Simulation summary

1. orthorhombic BaCu14O8 (Pban): r²SCAN+U G 8 GPa, modulus of elasticity in tension 23 GPa
2. perovskite barium metastannate: r²SCAN G 103 GPa, modulus of elasticity in tension 253 GPa [observed: shear modulus 99.9 GPa (ceramic, 298 K, 95% dense), Young's modulus 244 GPa (cubic, ceramic, 298 K, about 95% dense)]
3. TiMoC2 (C2/m): r²SCAN G 192 GPa, modulus of elasticity in tension 471 GPa
4. monoclinic Cu2Ta4O11 (P21/c): r²SCAN+U G 50 GPa, modulus of elasticity in tension 139 GPa
5. orthorhombic Nb5V4O12 (Pmn21): r²SCAN+U G 117 GPa, modulus of elasticity in tension 287 GPa
6. monoclinic Li2MgNb4O8 (P2/m): r²SCAN G 116 GPa, modulus of elasticity in tension 283 GPa
7. Ti2AlC MAX phase (P63/mmc): r²SCAN G 123 GPa, modulus of elasticity in tension 289 GPa [observed: shear modulus 118 GPa, Young's modulus 270 GPa (ceramic)]
8. tetragonal Ti3WO (P4/mmm): r²SCAN G 79 GPa, modulus of elasticity in tension 206 GPa
9. tetragonal Ni2Cu5Be (P4/mmm): r²SCAN G 70 GPa, modulus of elasticity in tension 185 GPa
10. hexagonal Ni3InGa2 (P6/mmm): r²SCAN G 73 GPa, modulus of elasticity in tension 185 GPa
11. η-MgZn2 (P63/mmc): r²SCAN G 43 GPa, modulus of elasticity in tension 109 GPa [observed: shear modulus 32.6 GPa (single crystal, Hill average of measured single-crystal elastic constants), Young's modulus 68.65 GPa (hexagonal Laves, polycrystal)]
12. NdRhSe (P63/mmc): r²SCAN G 33 GPa, modulus of elasticity in tension 91 GPa
13. orthorhombic WRh2 (Pnma): r²SCAN G 150 GPa, modulus of elasticity in tension 387 GPa
14. rhombohedral Sn4AsSe3 (R-3m): GGA-PBEsol G 25 GPa, modulus of elasticity in tension 65 GPa
15. HoCrO3 (Pnma): r²SCAN+U G 108 GPa, modulus of elasticity in tension 277 GPa
16. orthorhombic AgHgInSe3 (C2221): r²SCAN+rVV10 G 12 GPa, modulus of elasticity in tension 33 GPa